Simulation summary

Task: estimate the r²SCAN result for Pb2Cd6Se7S (Cm).
Answer: atomic volume 25 A^3/atom

Q: What does r²SCAN give for F4 Mn1 Zn1 (P-1) (remark: not the ground state)?
A: The unit-cell edge length a is 7.110 Å, the lattice parameter b is 7.116 Å, the unit-cell edge length c is 7.473 Å, the D_calc is 4.509 g/cm3, the average nearest-neighbor distance is 2.023 Å and the shortest interatomic distance involving Zn is 1.986 Å.

Task: estimate the GGA-PBEsol result for Ag4 Cu1 Mo3 (P2/m).
Answer: atomic volume 16 A^3/atom

Q: What does GGA-PBEsol give for CoFe (C2/m) (+1.5% biaxial strain in the (001) plane)?
A: The atomic volume is 10 A^3/atom.
Measurements on unstrained CoFe (Pm-3m) find a volume of 11.66 Å³/atom (diffraction).

Task: estimate the GGA-PBEsol result for Ge1 Hg2 Te4 (I-4) ((100)-plane biaxial strain: -1%).
Answer: atomic volume 32 A^3/atom

Q: What does GGA-PBEsol give for Co3 Fe1 Ni2 (Amm2)?
A: The formation enthalpy is 0.0 eV per atom.

Q: What does SOGGA give for Ag1 Li1 Ni4 Zr4 (P4/mbm)?
A: The atomic volume is 16 A^3/atom.

Task: estimate the BEEF-vdW result for RuCu2Al3 (P-3m1).
Answer: frequency of the lowest Γ-point optical mode (negative values denote imaginary frequencies) 120.0 cm^-1

Q: What does HSE06+D3(BJ) give for C22H15Cl2O6P (P1) (remark: doubtful: it includes the strain energy of another functional's geometry)?
A: The formation enthalpy is -0.3 eV per atom.

Task: estimate the r²SCAN result for Co2 Fe3 Mn1 Ni2 (Amm2) (at p = 15 GPa).
Answer: D(E) averaged from about 0.2 eV below to about 0.2 eV above E_F 0.765 states/eV per atom, spin polarisation of the electronic states near the Fermi level -25.22 % and maximum site-projected spin moment 2.924 μ_B

Q: What does LDA give for Pt2 Se3 Te3 Zr1 (P31m) (using the TiPt2Se3Te3 cell parameters)?
A: The D(E) averaged from about 0.2 eV below to about 0.2 eV above E_F is 0.173 states/eV per atom.

Task: estimate the PET-MAD-S 1.6 (machine-learned potential) result for As2 Hf3 Sb2 Zr1 (P-6m2).
Answer: formation enthalpy -1.0 eV per atom

Task: estimate the r²SCAN result for F6 Fe1 K1 (R-3).
Answer: formation enthalpy -2.3 eV per atom

Task: estimate the r²SCAN+D3(BJ) result for TlGaSSe (P3m1).
Answer: elastic modulus C13 14.03 GPa, elastic modulus C33 24.69 GPa, elastic modulus C44 11.00 GPa and polycrystalline Poisson's ratio ν (Hill average) 0.252

Q: What does PET-OMat-S (machine-learned potential) give for Cu3 V1 (Pm-3m)?
A: The arithmetic mean of the Voigt and Reuss shear moduli is 17.08 GPa, the VRH Young's modulus is 48.78 GPa, the elastic modulus C11 is 115.5 GPa, the elastic modulus C12 is 111.9 GPa, the elastic modulus C44 is 48.57 GPa and the polycrystalline Poisson's ratio ν (Hill average) is 0.428.

Task: estimate the GGA-PBEsol result for Li1 Na1 O2 Zn1 (P3m1) (-3.6% [0001] uniaxial strain).
Answer: harmonic average of the effective mass of holes over crystal directions 1.099 mₑ, E_strain 5.030 meV/atom and uniaxial normal stress (compression negative) -3.870 GPa

Task: estimate the MACE-MPA-0 (machine-learned potential) result for ZrCoGe (P63/mmc).
Answer: elastic modulus C44 63.71 GPa, polycrystalline Poisson's ratio ν (Hill average) 0.322, polycrystalline P-wave velocity 5.240 km s⁻¹, S-wave velocity of the polycrystalline material 2.687 km s⁻¹ and elastic Debye temperature θ_D 356.7 K

Q: What does MACE-MPA-0 (machine-learned potential) give for Bi2 Cu1 O6 Pb1 (R3)?
A: The frequency of the lowest Γ-point optical mode (negative values denote imaginary frequencies) is 34.46 cm^-1.

Task: estimate the r²SCAN result for Ag2 Ca1 Sn1 Te4 (I-42m).
Answer: conduction-band effective mass 0.19 mₑ

Task: estimate the SevenNet-l3i5 (machine-learned potential) result for Al2 Ga1 In3 Sb6 (C222).
Answer: elastic Debye temperature θ_D 178.6 K

Q: What does GGA-PBEsol give for Pb2Mg2SSe3 (P4mm)?
A: The conduction-band effective mass is 0.23 mₑ.

Task: estimate the r²SCAN result for Rh2 Ta1 V5 (P-4m2).
Answer: atomic volume 14 A^3/atom

Q: What does HSE give for Al1 B2 Ga2 P5 (R3m) (-2% [0001] uniaxial strain)?
A: The calculated E_g^dir is 1.566 eV.

Q: What does r²SCAN give for Au1 Sn2 Sr1 (Cmcm) (-1% [100] uniaxial strain)?
A: The maximum first-shell Au–neighbour separation r_max is 2.834 Å and the average transverse strain is 0.266 %.